When the (100) surface of MgCuSe2 (space group Pmn21) (8.0 Å film) is calculated with LDA (remark: doubtful: it includes the strain energy of another functional's geometry), the surface energy per unit area is 0.47 J/m². We ran PBE+D3 on the (11-20) surface plane of Al1 As1 In2 Sb2 (space group P3m1) (slab thickness = 8.9 Å) and found that its VBM depth below vacuum is 4.79 eV. When the (11-20) surface of KO3Cl phase II (space group R3m) (17.1 Å film) is calculated with optB86b-vdW (remark: doubtful: it includes the strain energy of another functional's geometry), the surface energy per unit area is 0.28 J/m². We ran PBE on the (001) surface plane of C3 Nb2 Ta1 (space group Immm) (slab thickness = 4.8 Å) and found that its work function is 3.95 eV. We ran LDA on the (10-10) surface of Ti3CN2 (space group P-3m1) (10.5 Å film) and found that its work function is 4.11 eV. We ran PET-MAD-S 1.6 (machine-learned potential) on Cu3In2GaS3Se3 (space group P31m) and found that its cell volume per atom is 22.1 Å3/atom. When the (010) surface plane of Au3 Bi1 In2 (space group C2/m) (slab thickness = 10.8 Å) is calculated with PBEsol+D3(BJ), the DOS within ~0.2 eV of EF is 0.356 states/eV per atom. We ran PBE on Ge1 Mg6 Si1 Sn1 (space group Imm2) (remark: doubtful: it includes the strain energy of another functional's geometry) and found that its excess enthalpy over a mechanical mixture of Immm Mg6SiGe2 and Immm Mg6SiSn2 is 6.165 meV/atom. We ran WC on a neutral F vacancy in GaF3 (space group R-3c) (32-atom cell) (remark: doubtful) and found that its net magnetic moment of the simulation cell (spin only) is 0.481 μB and its largest atomic spin magnetic moment is 0.136 μB. We ran PET-MAD-S 1.6 (machine-learned potential) on the (100) surface plane of C1 Ge2 Si1 (space group Pmn21) (slab thickness = 7.7 Å) and found that its surface energy per unit area is 1.11 J/m². When O substituting for N (next to 3 Ge) in Sn3Ge3N8 (space group R3) (1 in 16) is calculated with PBEsol, the calculated largest Eg near the Fermi energy is 0.330 eV and the calculated occupied-unoccupied gap is 0.000 eV. We ran LDA on aluminum on the silicon site (site 3 of 8) in 24R-SiC (12.5% Al-doped) and found that its calculated largest Eg near the Fermi energy is 0.653 eV and its calculated occupied-unoccupied gap is 0.000 eV. Measurements on undoped SiC (24R, R3m) find a band gap of 2.73 eV (8 K, exciton energy gap). When a (11-20)-cut slab of Al2 Ga1 Sb3 (~9 Å slab cut parallel to {110} of the cubic parent structure, with As occupying the outermost Sb sites) is calculated with PBE+D3(BJ), the conduction band minimum below the vacuum level is 3.98 eV. We ran WC on the (110) surface plane of In2 N1 P1 (space group Pmc21) (slab thickness = 13.3 Å) and found that its calculated band-gap energy is 0.54 eV. When a neutral germanium vacancy (next to 6 Pd and 3 Ti) in Ge1 Pd1 Ti1 (space group P31m) (supercell size: 27 atoms, reference: pure elements) is calculated with r²SCAN, the formation energy is 1.41 eV. We ran MACE-MPA-0+D3(BJ) (machine-learned potential) on Bi4AsTe4Cl (space group C2/m) and found that its bulk elastic modulus is 37 GPa. We ran WC on the (11-20) surface of HgZnTe2 (space group R3m) (8.9 Å film) and found that its VBM depth below vacuum is 5.10 eV. We ran r²SCAN on Ca3WO6 (space group P21/c) and found that its cell volume per atom is 13.0 Å3/atom. In experiments on it, the volume is 12.91 Å³/atom (diffraction). We ran rev-vdW-DF2 on a neutral W vacancy in WMoS3Te (space group P3m1) (24-atom cell) and found that its average nearest-neighbor outward relaxation at the defect site is -0.023 Å and its largest displacement of a host atom is 0.326 Å. When the (110) surface plane of In1 K1 S2 (space group I-42d) (slab thickness = 5.1 Å) is calculated with PBE, the conduction band minimum below the vacuum level is 2.36 eV. We ran r²SCAN on the (001) surface plane of B1 ScS (slab thickness = 12.9 Å) and found that its calculated band-gap energy is 0.00 eV. When bulk ScS (Fm-3m) is measured, the band gap is 0 eV (metallic, no gap). When the (111) surface of CuAu3 (space group Pm-3m) (6.9 Å film) is calculated with PBEsol (remark: doubtful), the DOS within ~0.2 eV of EF is 0.412 states/eV per atom. We ran PBEsol on the (001) surface plane of Ge1 Zr1 (space group Fm-3m) (slab thickness = 21.6 Å) and found that its DOS within ~0.2 eV of EF is 0.207 states/eV per atom. When ε-FeSi (space group P213) is calculated with PBEsol (remark: doubtful: the gap is so narrow that the bands may be crossed or inverted), the calculated band-gap energy is 0.13 eV. Experiment gives it a band gap of 0.05 eV (B20, at low temperature, approximate).